DFT results

[r²SCAN] MgTa2O4 (Pbcn): ρ = 9.62 g/cm3, atomisation energy per atom = 6.86 eV atom⁻¹
[r²SCAN] LaPt (Cmcm), (111) surface: work function Φ = 2.93 eV
[r2SCAN+rVV10] AlBeCdCuTe4 (#82), temperature: 300: lattice thermal conductivity along the most conductive direction at 300 K (BTE, r2SCAN) = 7.76 W m⁻¹ K⁻¹, average lattice thermal conductivity κL at 300 K without isotope scattering (Boltzmann transport equation, r2SCAN) = 7.72 W m⁻¹ K⁻¹, four-phonon scattering fraction for heat-carrying modes at 300 K from the Boltzmann transport equation with r2SCAN = 15.2 %, Λ50 at 300 K (phonon BTE, r2SCAN) = 184.3 nm, κ_lat along the a axis at 300 K from the phonon Boltzmann equation in r2SCAN = 7.76 W m⁻¹ K⁻¹, κ_lat,b (300 K, BTE, r2SCAN) = 7.76 W m⁻¹ K⁻¹
[HSE] magnesium cadmium zinc oxide (Mg14CdZnO16) (#123): theoretical band gap with SOC = 4.55 eV, ρ = 4.18 g/cm3, decomposition energy (negative if stable) = 38 meV per atom
[linear response in r2SCAN] indium oxide (In3O) (#164), spin-orbit: if heavy: electron-phonon coupling strength = 1.22
[Meep, on r2SCAN+U with the gap of HSE06] Ta2Ti2MgCu2O12 (#48): extinction ratio of the wire grid at 193 nm = 42.0 dB, wire-grid transmission for the passed polarisation at 193 nm = 28 %
[HSEsol] BeGe2Si3As2 (#115): formation energy per atom = -0.13 eV atom⁻¹
[GGA-PBEsol] Hg3InS4 (I-42m): total magnetic moment per atom = 0.00 μB per atom
[r2SCAN+rVV10] Lu2SbSe (#166): volume per atom = 24.6 Å³ per atom
[HSE] KRaHgAs (F-43m): theoretical Eg^dir = 1.54 eV
[GGA-PBEsol] dysprosium lead boride (Dy3PbB) (#221), (100) slab: surface energy σ = 1.18 J/m^2
[r2SCANh] ordered Mg0.5Cd0.5O (#166): formation energy per atom = -2.06 eV atom⁻¹
[r²SCAN] wurtzite CdSe (#186): volume per atom = 28.9 Å³ per atom [experimental value: volume 28.05 Å³/atom (diffraction)]
[Boltzmann equation in the hybrid HSE06] lutetium copper tantalum oxide (LuCu6Ta7O22) (#5), temperature: 300: directionally averaged HSE06 κL at 300 K = 1.65 W m⁻¹ K⁻¹, mean phonon Γ/ω (HSE06, 300 K) = 4.4 %, off-diagonal fraction κOD/κL at 300 K from phonon Boltzmann transport at the HSE06 level = 42.64 %
[r2SCAN, from the Fermi surface] hexagonal Pt2Si: average plasma frequency ωp = 3.95 eV
[HSE] hafnium tantalum oxide (HfTa3O6) (#148): theoretical Eg^dir = 2.20 eV
[DD-r2SCANH] Be2B2O5 (Cm): theoretical bandgap energy = 10.66 eV
[HSE] CaGe3Se4 (#146): formation energy per atom = -0.69 eV atom⁻¹
[AMSET without the carriers' screening of phonons (r2SCAN's bands fitted to HSE06's, with spin-orbit coupling)] ScYTe3Se (#2), temperature: 600, bands: hse06, carriers: electrons, doping: 19: n-type Seebeck coefficient S (10¹⁹ cm⁻³, 600 K, AMSET) = -468 μV K⁻¹, peak n-type thermoelectric power factor S²σ at 600 K from AMSET = 27.3 μW/(cm K²), n-type PF_max at 600 K (AMSET, best axis) = 80.2 μW/(cm K²), best-to-worst-axis S²σ ratio at 600 K from AMSET, at the electron concentration that maximizes the best-axis S²σ = 172.5, maximum n-type thermoelectric figure of merit at 600 K for an assumed κL = 1.05
[r2SCAN+rVV10] AlGaHgSiAs4 (#113): shear modulus = 41 GPa, Young modulus = 104 GPa
[HSE] RbAsP2O7 (#5): theoretical Eg^dir = 6.40 eV, theoretical band gap with SOC = 6.31 eV
[HSE] indium sulfide (In6S7) (#11): theoretical bandgap energy = 0.81 eV [experimental value: band gap 0.64 eV (single crystal, electrical conductivity and Hall coefficient against temperature)]
[HSEsol] MnTlIBr2 (#62): total magnetic moment per atom = 0.00 μB per atom
[r²SCAN] Co3Sn2Ge (P6/mmm), (10-11) surface: work function Φ = 4.48 eV
[r2SCAN+rVV10] Ta4GeC3 (P63/mmc): total magnetic moment per atom = 0.00 μB per atom
[Boltzmann equation in PET-MAD, on a structure that the potential relaxed and DFT didn't] Zn3MgN2I2 (#61), temperature: 300: coherence (tunnelling) conductivity normalised to total κL at 300 K (BTE, MLIP force constants) = 40.83 %, proportion of heat-carrying phonon scattering due to 4-phonon interactions at 300 K (Peierls-Boltzmann equation, machine-learning force field) = 18.3 %, κ-weighted median phonon MFP (MLIP, BTE, 300 K) = 2.7 nm, lattice thermal conductivity along the a axis at 300 K from the Boltzmann transport equation with a machine learning interatomic potential = 1.27 W m⁻¹ K⁻¹, b-axis lattice thermal conductivity at 300 K (machine-learned interatomic potential, phonon BTE) = 0.86 W m⁻¹ K⁻¹, lattice thermal conductivity κL in the c direction at 300 K from the phonon BTE with a machine learning interatomic potential = 0.67 W m⁻¹ K⁻¹
[r²SCAN] ZrNH (P21/m): total magnetic moment per atom = 0.00 μB per atom
[r²SCAN] Li2Ni3SiO6 (C2/m): formation energy per atom = -1.88 eV atom⁻¹
[r2SCAN+D4] platinum telluride (Pt2Te) (#63): formation energy per atom = -0.17 eV atom⁻¹
[HSEsol] K3O2I (#123): formation energy per atom = -1.26 eV atom⁻¹
[strained cells' levels (r2SCAN, without spin-orbit coupling)] ordered Sn0.5Si0.5 (#216), temperature: 600, bands: hse06, carriers: electrons, doping: 19: electron DP constant = 3.3 eV
[GGA-PBEsol] intermetallic Hf2Zr3Ga3 (#193): total magnetic moment per atom = 0.00 μB per atom